Computed values

## Ag3TaS4 in P-43m
r2SCAN results
volumetric mass density: 4.67 g/cm^3
energy above the lowest-energy combination of other phases: -19 meV per atom
atomization energy per atom: 4.10 eV per atom

## HfNbC2 in P63/mmc, dilute Cu solute
r2SCAN results
enthalpy of solution of Cu: 2.66 eV
dissolution energy of copper at saturation: 2.66 eV
ΔV_rel(Cu): 9.2 Å^3
enthalpy of solution at saturation relative to that from the pure element: 0.00 eV

## rhombohedral perovskite mercury titanate in R-3c, #167
HSE06 results
average volume per atom: 11.3 Å^3/atom

## 4H-InN in P63mc
r²SCAN+rVV10 results
volumetric mass density: 6.91 g/cm^3
energy above the lowest-energy combination of other phases: 7 meV per atom
atomization energy per atom: 3.87 eV per atom
expt.: InN (hexagonal, P63mc): density = 6.88 g/cm³ (298 K); InN (wurtzite, P63mc): cohesive energy = 175 kcal/mol

## orthorhombic strontium pyrotantalate in Cmc21, #36
r²SCAN+rVV10, with faces that a learned potential relaxed and DFT didn't results
energy of formation of a 5 nm nanocrystal based on surface slabs optimised with an ML potential instead of DFT: -3.251 eV per atom

## B20 CoGe in P213
r2SCAN results
volumetric mass density: 9.05 g/cm^3
atomization energy per atom: 4.32 eV per atom
total DOS at the Fermi energy: 0.251 per eV per atom
expt.: CoGe (Ni3Sn4 type, C2/m): density = 8.24 g/cm³ (pycnometric)

## rhombohedral Ag8ZnGa7O16 in R-3m, #166, (01-12) slab, slab: large
BEEF-vdW, on RPBE's structures results
O adsorption energy (BEEF-vdW): 3.13 eV
E_ads of OOH (BEEF-vdW): 4.12 eV
difference in adsorption energies (O minus OOH) at the BEEF-vdW level: -0.98 eV

## tetragonal CuPO3 in I-4, #82
HSE06 results
calculated E_g^dir: 4.42 eV
volumetric mass density: 2.09 g/cm^3
energy above the lowest-energy combination of other phases: 38 meV per atom

## Be2GeSiP4 in I-4
r2SCAN results
E_form: -0.40 eV per atom

## BeGaAl2GeN5 in Cmc21
r2SCAN results
E_form: -1.05 eV per atom

## orthorhombic Ba2MnO3 in Pnma, #62
r²SCAN+U results
average volume per atom: 17.6 Å^3/atom
expt.: Ba2MnO3 (Cc): volume = 17.88 Å³/atom (diffraction)

## tetragonal Be4GeN4 in P42/nmc, #137
r2SCAN results
elastic shear modulus: 161 GPa
Young's modulus E: 384 GPa

## Rb5Ti3ON5 in Ima2
r²SCANh results
E_form: -1.16 eV per atom

## monoclinic NiSn(OH)6 in P21, #4
r²SCAN+U results
elastic shear modulus: 54 GPa
Young's modulus E: 129 GPa

## Ag2Au4Ga3Al3O12 in P2/m
HSE06 results
net magnetization: 0.00 μ_B/atom

## tetragonal Ti2Cu2GeSi in P4/nmm, #129
r2SCAN results
E_form: -0.52 eV per atom